DFT results

formula & symmetry & system & functional & result & experiment \\
\hline
Lu2S3 & Pnma & - & r2SCAN & a 10.41 Å; lattice constant b 3.771 Å; unit-cell edge length c 10.38 Å; calculated density 7.270 g/cc; average distance from each atom to its closest neighbor 2.715 Å; shortest S–neighbor distance in the first coordination shell 2.686 Å & Lu2S3 (rhombohedral, R-3c): density 6.26 g/cm³ (298 K) \\
Nb3Al2 & P4/mbm & at 20 GPa & r2SCAN & a 6.778 Å; unit-cell edge length c 3.365 Å; calculated density 7.147 g/cc; average distance from each atom to its closest neighbor 2.516 Å; shortest Al–neighbor distance in the first coordination shell 2.403 Å; maximum first-shell bond length around aluminum 2.678 Å & - \\
hexagonal Xe & P6$_3$/mmc & - & HSE06+D3 & a 4.677 Å; unit-cell edge length c 7.633 Å; calculated density 3.015 g/cc; average distance from each atom to its closest neighbor 4.675 Å; shortest Xe–neighbor distance in the first coordination shell 4.675 Å; maximum first-shell bond length around xenon 4.677 Å & Xe (P63/mmc): a = 4.34 Å (film, 26 K); Xe (solid, Fm-3m): density 3.6 g/cm³ \\
trigonal InAl$_5$As$_3$P$_3$ & P3m1 & uniaxial [11$\bar{2}$0] strain of -0.75% & HSE06 & a 3.986 Å; unit-cell edge length c 19.61 Å; calculated density 3.510 g/cc; average distance from each atom to its closest neighbor 2.409 Å; shortest In–neighbor distance in the first coordination shell 2.540 Å; maximum first-shell bond length around indium 2.621 Å & - \\
tetragonal Hf-Bi compound Hf$_5$Bi$_4$ & I4/m & (001) in-plane biaxial strain of -0.8% & r2SCAN & a 10.98 Å; unit-cell edge length c 3.882 Å; calculated density 12.27 g/cc; average distance from each atom to its closest neighbor 3.001 Å; shortest Hf–neighbor distance in the first coordination shell 2.984 Å; maximum first-shell bond length around hafnium 3.882 Å & - \\
tetragonal lanthanum manganese platinum germanide (LaMnPtGe$_2$) & I$\bar{4}$m2 & (001) in-plane biaxial strain of -1% & PBEsol & a 4.168 Å; unit-cell edge length c 10.64 Å; calculated density 9.598 g/cc; average distance from each atom to its closest neighbor 2.638 Å; shortest Mn–neighbor distance in the first coordination shell 2.493 Å; maximum first-shell bond length around manganese 2.493 Å & - \\
C20H18 & C2 & at 4.5 GPa & r2SCAN+D3(BJ) & a 11.21 Å; lattice constant b 3.744 Å; unit-cell edge length c 13.70 Å; calculated density 1.583 g/cc; average distance from each atom to its closest neighbor 1.112 Å; shortest C–neighbor distance in the first coordination shell 1.078 Å & C20H18 (C2): a = 12.057, b = 4.742, c = 13.08 Å (single crystal, 130 K, single-crystal X-ray diffraction, on the paper's own axes) \\
orthorhombic ordered Ga$_{0.625}$Al$_{0.375}$P & Amm2 & uniaxial [001] strain of -3% & HSE06 & a 3.901 Å; lattice constant b 15.61 Å; unit-cell edge length c 10.60 Å; calculated density 3.485 g/cc; average distance from each atom to its closest neighbor 2.357 Å; shortest Ga–neighbor distance in the first coordination shell 2.358 Å & - \\
tetragonal ordered Si$_{0.5}$Sn$_{0.5}$ & I$\bar{4}$ & - & HSE06 & a 9.447 Å; unit-cell edge length c 5.985 Å; calculated density 4.563 g/cc; average distance from each atom to its closest neighbor 2.511 Å; shortest Sn–neighbor distance in the first coordination shell 2.599 Å; maximum first-shell bond length around tin 2.782 Å & - \\
monoclinic CO$_2$ & C2/c & under 1.5 GPa & r2SCAN+D3(BJ) & a 5.834 Å; lattice constant b 5.892 Å; calculated density 1.832 g/cc; average distance from each atom to its closest neighbor 1.159 Å; shortest C–neighbor distance in the first coordination shell 1.159 Å; maximum first-shell bond length around carbon 1.159 Å & CO2 (solid, Pa-3) at ambient pressure: density 1522 kg/m³ (213 K) \\
Hf3Ge2 & P4/mbm & -1.2% biaxial strain in the (001) plane & r2SCAN & a 7.030 Å; unit-cell edge length c 3.739 Å; calculated density 12.23 g/cc; average distance from each atom to its closest neighbor 2.676 Å; shortest Ge–neighbor distance in the first coordination shell 2.589 Å; maximum first-shell bond length around germanium 2.837 Å & unstrained Hf3Ge2 (U3Si2 type, P4/mbm): a = 7.06, c = 3.72 Å \\
C4H12Cl2PtS2 & P21/c & at 0.5 GPa & HSE06+D3 & a 8.254 Å; lattice constant b 5.904 Å; unit-cell edge length c 11.10 Å; calculated density 2.756 g/cc; average distance from each atom to its closest neighbor 1.327 Å; shortest C–neighbor distance in the first coordination shell 1.086 Å & C4H12Cl2PtS2 (P21/c): a = 8.486 Å (295 K, synchrotron powder diffraction, on the paper's own axes) \\
YAlCl6 & C2 & -2% biaxial strain in the (001) plane & HSE06+D3 & a 6.313 Å; lattice constant b 10.94 Å; unit-cell edge length c 6.442 Å; calculated density 2.599 g/cc; average distance from each atom to its closest neighbor 2.362 Å; shortest Cl–neighbor distance in the first coordination shell 2.318 Å & - \\
monoclinic lanthanum oxide (LaO$_2$) & C2/m & - & r2SCAN & a 6.804 Å; lattice constant b 4.122 Å; unit-cell edge length c 6.676 Å; calculated density 6.119 g/cc; average distance from each atom to its closest neighbor 2.101 Å; interaxial angle β in the conventional cell 97.83 deg & - \\
triclinic C$_7$H$_8$O$_2$Te & P$\bar{1}$ & - & HSE06+D3 & a 7.911 Å; lattice constant b 8.027 Å; unit-cell edge length c 8.086 Å; calculated density 2.107 g/cc; average distance from each atom to its closest neighbor 1.201 Å; shortest O–neighbor distance in the first coordination shell 1.236 Å & - \\
rhombohedral cesium praseodymium sulfide (CsPrS$_2$) & R$\bar{3}$m & under 1 GPa & PBEsol & a 4.146 Å; unit-cell edge length c 23.60 Å; calculated density 4.792 g/cc; average distance from each atom to its closest neighbor 2.966 Å; shortest Cs–neighbor distance in the first coordination shell 3.434 Å; maximum first-shell bond length around cesium 3.434 Å & CsPrS2 (R-3m) at ambient pressure: a = 4.232, c = 24.054 Å \\
Sr2CuO2ClBr & I4mm & - & r2SCAN & a 3.970 Å; unit-cell edge length c 16.80 Å; calculated density 4.843 g/cc; average distance from each atom to its closest neighbor 2.451 Å & - \\
Rh4NiSi2 & R-3m & - & r2SCAN & a 4.034 Å; unit-cell edge length c 19.74 Å; calculated density 9.426 g/cc; average distance from each atom to its closest neighbor 2.437 Å & - \\
trigonal SnPbMg$_2$Se$_2$Te$_2$ & P3m1 & (0001) in-plane biaxial strain of -3% & HSE06 & a 4.130 Å; unit-cell edge length c 16.58 Å; calculated density 5.338 g/cc; average distance from each atom to its closest neighbor 2.736 Å; shortest Mg–neighbor distance in the first coordination shell 2.530 Å; maximum first-shell bond length around magnesium 2.920 Å & - \\
orthorhombic tantalum tungsten nitride (Ta$_2$W$_3$N$_5$) & Amm2 & - & r2SCAN & a 2.888 Å; lattice constant b 2.890 Å; unit-cell edge length c 25.09 Å; calculated density 15.60 g/cc; average distance from each atom to its closest neighbor 2.200 Å; shortest N–neighbor distance in the first coordination shell 2.186 Å & - \\
Ge5Si4C & Imm2 & -0.5% biaxial strain in the (001) plane & r2SCAN & a 3.748 Å; lattice constant b 3.748 Å; unit-cell edge length c 26.94 Å; calculated density 4.278 g/cc; average distance from each atom to its closest neighbor 2.284 Å; shortest Ge–neighbor distance in the first coordination shell 2.350 Å & - \\
triclinic Be$_2$SnGePAs$_3$ & P1 & under 1 GPa & HSE06 & a 5.417 Å; lattice constant b 5.419 Å; unit-cell edge length c 6.653 Å; calculated density 4.831 g/cc; average distance from each atom to its closest neighbor 2.260 Å; shortest Ge–neighbor distance in the first coordination shell 2.352 Å & - \\
triclinic C$_{16}$H$_{12}$N$_2$O$_8$PtS$_4$ & P$\bar{1}$ & - & r2SCAN+D3(BJ) & a 7.668 Å; lattice constant b 8.079 Å; unit-cell edge length c 8.803 Å; calculated density 2.372 g/cc; average distance from each atom to its closest neighbor 1.215 Å; shortest Pt–neighbor distance in the first coordination shell 2.297 Å & a = 7.701, b = 8.451, c = 8.682 Å (173 K, X-ray diffraction, on the paper's own axes) \\
indium beta-alumina (InAl$_{11}$O$_{17}$) & - & - & r2SCAN & a 5.597 Å; unit-cell edge length c 22.86 Å; calculated density 3.661 g/cc; average distance from each atom to its closest neighbor 1.830 Å; shortest Al–neighbor distance in the first coordination shell 1.709 Å; maximum first-shell bond length around aluminum 2.032 Å & a = 5.599, c = 22.9 Å (beta alumina, ideal formula; beta alumina normally has excess cation) \\